DFT results

r²SCAN run on Cu2SnO2 (space group C2/c), on the lattice of Cu2PbO2 (remark: without LO-TO splitting) finished: highest optical phonon frequency at Γ = 558 1/cm
GGA-PBEsol run on Sr3La4O9 (space group R32), at the lattice parameters of Ba3La4O9 (remark: without LO-TO splitting) finished: highest optical phonon frequency at Γ = 553 1/cm
MACE-MPA-0 (machine-learned potential) run on Ba4GeP (space group P4/mmm), +1.8% shear, axes [110] and [001] (remark: without LO-TO splitting) finished: highest optical phonon frequency at Γ = 147 1/cm
HSE06 run on V5Ru (space group Cmmm), +1.5% (100) biaxial strain, out-of-plane dimension fixed (remark: without LO-TO splitting) finished: highest optical phonon frequency at Γ = 302 1/cm
GGA-PBEsol run on MgBe2P2 (space group P-3m1) (remark: without LO-TO splitting) finished: highest optical phonon frequency at Γ = 527 1/cm
r²SCAN run on Mg4HgSe2Te3 (space group Imm2), on the lattice of Mg4MnSe2Te3 (remark: without LO-TO splitting) finished: highest optical phonon frequency at Γ = 305 1/cm
GGA-PBEsol run on monteponite (CdO), (110)-plane biaxial strain: -2.25% (remark: without LO-TO splitting) finished: highest optical phonon frequency at Γ = 316 1/cm [measured: unstrained CdO (rocksalt, Fm-3m): highest zone-centre phonon 262 cm⁻¹ (infrared measurements)]
GGA-PBEsol run on ordered Hg0.5Zn0.5Se (space group P3m1) (remark: without LO-TO splitting) finished: highest optical phonon frequency at Γ = 220 1/cm
r²SCAN run on Al2B4N5Sb (space group R3) (remark: without LO-TO splitting) finished: highest optical phonon frequency at Γ = 1134 1/cm
MACE-MPA-0 (machine-learned potential) run on LaHf2Cu3In6 (space group C2/m) (remark: without LO-TO splitting) finished: highest optical phonon frequency at Γ = 200 1/cm
r²SCAN run on ordered Cd0.25Hg0.25Zn0.5S (space group R3m) (remark: without LO-TO splitting) finished: highest optical phonon frequency at Γ = 333 1/cm
GGA-PBEsol run on Cu4As (space group I4/m), -2.4% uniaxial strain along [110] (remark: without LO-TO splitting) finished: highest optical phonon frequency at Γ = 216 1/cm
PET-MAD-S 1.6 (machine-learned potential) run on ordered Zr0.5Ti0.5PdCuAl (space group P-4m2) (remark: without LO-TO splitting) finished: highest optical phonon frequency at Γ = 313 1/cm
GGA-PBEsol run on Cs2PdCl6 (space group Fm-3m) (remark: without LO-TO splitting) finished: highest optical phonon frequency at Γ = 338 1/cm [measured: highest zone-centre phonon 338 cm⁻¹ (powder, far-infrared ATR peak)]
SevenNet-l3i5 (machine-learned potential) run on NbTiGe (space group I4/mmm), on the lattice of HfTiGe (remark: without LO-TO splitting) finished: highest optical phonon frequency at Γ = 259 1/cm
PET-OMAD-S (machine-learned potential) run on Ca2MgPd2 (space group Immm), (001)-plane biaxial strain: +0.8% (remark: without LO-TO splitting) finished: highest optical phonon frequency at Γ = 277 1/cm
GGA-PBEsol run on YWN3 (space group R3c), -1% uniaxial strain along [11-20] (remark: without LO-TO splitting) finished: highest optical phonon frequency at Γ = 976 1/cm
GGA-PBEsol run on Mg2BeTe3 (space group Cc) (remark: without LO-TO splitting) finished: highest optical phonon frequency at Γ = 439 1/cm
GGA-PBEsol run on LuAl2Si2 (space group P-3m1), +1.6% (0001) biaxial strain, out-of-plane dimension fixed (remark: without LO-TO splitting) finished: highest optical phonon frequency at Γ = 363 1/cm
GGA-PBEsol run on Sc2HfPt2 (space group P-3m1) (remark: without LO-TO splitting) finished: highest optical phonon frequency at Γ = 241 1/cm
r2SCAN+D3(BJ) run on baddeleyite-type TiO2 (space group P2_1/c) (remark: without LO-TO splitting) finished: highest optical phonon frequency at Γ = 803 1/cm [measured: TiO2 (rutile, P42/mnm): highest zone-centre phonon 24.78 THz (B2g mode, Raman scattering)]
vdW-DF2 run on Cs2KIrH6 (space group Fm-3m) (remark: without LO-TO splitting) finished: highest optical phonon frequency at Γ = 1836 1/cm
r²SCAN run on K2AcScSe4 (space group P2/m) (remark: without LO-TO splitting) finished: highest optical phonon frequency at Γ = 219 1/cm
HSE06 run on MgHfPd (space group P4/nmm) (remark: without LO-TO splitting) finished: highest optical phonon frequency at Γ = 284 1/cm